Calculated properties

BaPt2Ga5 (Immm) by DFT (r2SCAN) -> mean atomic volume 19.9 Å^3/atom
rhombohedral Ba2Au17 (R-3m, #166), no spin by r²SCAN+rVV10 -> mean atomic volume 20.0 Å^3/atom
hexagonal Ce2Ru3Ir3B4 (P6/mmm, #191) by DFT (r2SCAN) -> mean atomic volume 13.3 Å^3/atom
tetragonal Zr4RuPd (I422, #97) by DFT (r2SCAN) -> mean atomic volume 20.2 Å^3/atom
triclinic Zr27Ti26MoC54 (P-1, #2) by DFT (r2SCAN) -> mean atomic volume 11.6 Å^3/atom
monoclinic ZrMoO5 (C2/c, #15) by hybrid DFT (HSE06) -> mean atomic volume 17.4 Å^3/atom
cubic AsTe (Fm-3m, #225) by DFT (r2SCAN) -> mean atomic volume 25.7 Å^3/atom
Zn3Al2S6 (C2) by DFT (r2SCAN) -> mean atomic volume 20.4 Å^3/atom
orthorhombic ScTi3N (Pmn21, #31) by DFT (r2SCAN) -> mean atomic volume 15.8 Å^3/atom
trigonal Mg3O2(OH)2 (P-3m1, #164) by r²SCAN+rVV10 -> mean atomic volume 8.5 Å^3/atom
cubic ScRhTe (F-43m, #216) by DFT (r2SCAN) -> mean atomic volume 20.6 Å^3/atom
tetragonal Fe3Ni4 (I4/mmm, #139) by DFT (r2SCAN) -> mean atomic volume 11.2 Å^3/atom
KTiTaO5 (Pnma) by DFT (PBEsol) -> mean atomic volume 14.0 Å^3/atom
NaMg31Ge16 (I-43m) by DFT (r2SCAN) -> mean atomic volume 21.7 Å^3/atom
tangeite CaCuVO4(OH) by DFT (r2SCAN) -> mean atomic volume 11.1 Å^3/atom
SrMg15Se8S8 (Fmm2) by r²SCANh -> mean atomic volume 25.1 Å^3/atom
wurtzite AlAs (P63mc, #186) by r²SCAN+rVV10 -> mean atomic volume 22.7 Å^3/atom; vs lab value: AlAs (F-43m): volume = 22.67 Å³/atom (diffraction)
monoclinic Bi7O5F11 (C2, #5) by DFT (r2SCAN) -> mean atomic volume 14.9 Å^3/atom; vs lab value: volume = 14.85 Å³/atom (293 K, diffraction)
monoclinic AgSi31B16P16 (C2, #5) by DFT (r2SCAN) -> mean atomic volume 15.3 Å^3/atom
tetragonal PtGaSn (P4/nmm, #129) by r²SCAN+rVV10 -> mean atomic volume 19.7 Å^3/atom
orthorhombic Rh2O3 (Pbcn, #60) by DFT (r2SCAN) -> mean atomic volume 10.2 Å^3/atom
BaCu2SnSe4 (Ama2) by r²SCAN+rVV10 -> mean atomic volume 26.1 Å^3/atom; vs lab value: volume = 26.37 Å³/atom (298 K, diffraction)
Sr2CuSn3 (Cm) by DFT (r2SCAN) -> mean atomic volume 27.8 Å^3/atom
tetragonal MnFe3Al4 (P4/mmm, #123) by DFT (r2SCAN) -> mean atomic volume 13.1 Å^3/atom
CaCu4P2 (P42/mnm) by DFT (r2SCAN) -> mean atomic volume 14.2 Å^3/atom
orthorhombic Nb3N2 (Immm, #71) by r²SCAN+rVV10 -> mean atomic volume 12.3 Å^3/atom
monoclinic Y3Bi8ScTa4O28 (P2/m, #10) by r²SCANh -> mean atomic volume 14.3 Å^3/atom
monoclinic CaZn31O16Se16 (C2, #5) by r²SCANh -> mean atomic volume 16.5 Å^3/atom
PaTaO5 (C2/c) by DFT (r2SCAN) -> mean atomic volume 14.2 Å^3/atom
YAP (YAlO3) by DFT (r2SCAN) -> mean atomic volume 10.2 Å^3/atom; vs lab value: YAlO3 (P63/mmc): volume = 12.34 Å³/atom (diffraction)
tetragonal Y2GaS (I41/amd, #141) by r²SCAN+rVV10 -> mean atomic volume 23.1 Å^3/atom
YIn5 (Cmmm) by DFT (r2SCAN) -> mean atomic volume 25.1 Å^3/atom